DFT results

compound, symmetry, case, functional, volume [A^3/atom], measured
monoclinic Cd5HgO6, "C2/m, no. 12", -, r²SCAN, 13.3, -
α-VSr2O4, -, -, r²SCAN, 13.1, volume 13.22 Å³/atom (diffraction)
Ta2Nb5Ir, I4/mmm, -, r²SCAN, 17.4, -
KMn5(SeO3)6, C2/c, -, r2SCAN+U, 14.6, -
monoclinic Rb4YBiI10O30, "C2, no. 5", -, r2SCANh, 17.1, -
monoclinic Mg2BiO4, "C2/m, no. 12", -, r²SCAN, 12.8, -
Zr8V15SbO56, R3, -, r²SCAN, 17.6, -
Cr3RhN, Pm-3m, no spin, r²SCAN, 10.8, -
rhombohedral LaCa4Te5, "R-3m, no. 166", -, r2SCAN+rVV10, 32.2, -
Mg2WPt9, P4/mmm, -, r²SCAN, 15.2, -
Ba3SrHfO6, R-3c, -, HSE, 17.6, -
Ti5GaSb2, I4/mcm, -, r²SCAN, 17.6, -
tetragonal Zn5TeSe4, "I-4, no. 82", -, r²SCAN, 23.8, -
orthorhombic Cu2AgPS4, "Pmn2_1, no. 31", -, r²SCAN, 18.4, -
hexagonal Ti2Ge, "P6_3/mmc, no. 194", -, r²SCAN, 15.6, -
monoclinic RuBiSb14Te24, "Cm, no. 8", -, r2SCAN+rVV10, 32.2, -
trigonal GdLiTe2, "P3m1, no. 156", -, r²SCAN, 32.3, -
orthorhombic Si2CN4, "Aea2, no. 41", -, HSE, 13.2, -
Ba7La16Cu4Pt4VO40, P1, -, HSE, 15.5, -
cubic Be4PtMg, "F-43m, no. 216", -, r²SCAN, 10.2, -
orthorhombic Ga2Sc3Ge3, "Cmcm, no. 63", -, r²SCAN, 18.3, -
tetragonal CuPd2, "I4/mmm, no. 139", -, r²SCAN, 13.8, -
Ba9Ca17MgO27, P3m1, -, r2SCAN0, 15.7, -
trigonal Ti6ON2, "P-31m, no. 162", -, r²SCAN, 12.3, -
triclinic In15AgSe16S8, "P1, no. 1", -, r2SCAN+rVV10, 32.3, -
orthorhombic TiScP, "Pnma, no. 62", -, r2SCAN+rVV10, 16.6, -
Mg3BeTe4, P-43m, -, r²SCAN, 30.7, -
rhombohedral GaBiO3, "R3m, no. 160", -, r²SCAN, 12.5, -
triclinic MoCr7Cs24O28, "P1, no. 1", -, HSE, 24.1, -
tetragonal Be2TeSe, "P-4m2, no. 115", -, r2SCAN+rVV10, 19.7, -
trigonal Ta17PdLi18O36, "P3m1, no. 156", -, r²SCAN, 9.6, -
orthorhombic VNb3, "Cmcm, no. 63", -, GGA-PBEsol, 16.4, -